First-principles data

formula; space group; system; observed; functional; remark; result
RbKGeF6; F-43m; -; -; r2SCAN; -; average volume per atom 16.2 A^3/atom
GaAs with 1×10¹³ cm⁻³ Si at −0.31% strain; -; -; -; effective-mass theory with HSE06 parameters and dopant level; the next with an even envelope; ΔE to the next level 12.4 meV
(110)-oriented zincblende BeTe surface; -; -; -; r2SCAN; -; "ionization energy (IE) calculated with a semilocal XC functional 5.41 eV; semilocal electron affinity χ = E_vac − E_C 3.06 eV"
(01-11)-oriented Sc2O2Se surface; P-3m1; -; -; HSE06, with the vacuum from r2SCAN+rVV10; -; "ionisation potential at the HSE06 level 5.27 eV; electron affinity (EA) from the HSE06 hybrid functional 3.16 eV"
Si: silicon with 2 C and 1 O added, and 1 Si removed, structure 22f182; -; -; -; PBEsol; -; energy relative to the starting structure -0.16 eV
Na5ICl4; I4/m; -; -; DD-RSH-CAM with spin-orbit coupling; -; theoretical band gap 7.42 eV
NaLaO2; I41/amd; -; -; r2SCAN; -; enthalpy of formation -2.91 eV per atom
Sb in a dilute Ag–Sb alloy at 370 °C and −0.5 GPa; -; -; -; PBEsol; positive pressure is hydrostatic tension; "binding energy between a solute atom and a vacancy 0.225 eV; solute–vacancy exchange barrier 0.515 eV; attempt frequency 2.10 THz"
Hf2GeO6; I41/a; -; -; r2SCAN; -; "ρ_calc 9.11 g/cm³; energy above the lowest-energy combination of other phases 22 meV/atom; energy of cohesion 6.87 eV per atom"
CuTaN2; P63/mmc; -; CuTaN2 (R-3m): volume 12.38 Å³/atom (293 K, diffraction); r2SCAN+rVV10; -; average volume per atom 12.3 A^3/atom
Li3AgRe4O8F16; P1; -; -; r2SCAN+rVV10; -; total magnetic moment per atom 0.00 Bohr magnetons per atom
YNbSi; P4/nmm; compare: mixture; -; PBEsol; -; "GGA-PBEsol atomic volume 20.19 A^3/atom; formation energy calculated with the PBEsol functional -0.687 eV per atom; largest atomic magnetic moment calculated with the PBEsol functional 0.17 Bohr magnetons"